Simulation summary

GaF$_2$ [Pmma, no. 51] by r2SCAN+rVV10 -> calculated band gap 3.8 eV
BiLiOS [P4/nmm, no. 129] by r2SCAN+rVV10 -> electron mass in the lightest direction 0.14 mₑ, electron mass in the heaviest direction 5.01 mₑ, density-of-states mass of the electrons 1.04 mₑ, electrons' distance to the next band at their edge 0.04 eV, electrons' least distance to the next band, among the states near their edge 0.00 eV, hole mass in the lightest direction 0.10 mₑ
dirubidium oxide [P$\bar{3}$m1, no. 164] by rev-vdW-DF2 -> volume 30 Å³/atom; vs experiment: Rb2O (Fm-3m): volume = 25.52 Å³/atom (diffraction)
Sn$_2$Te [P$\bar{3}$m1, no. 164], spin-paired calculation by r2SCAN -> formation energy 0.0 eV/atom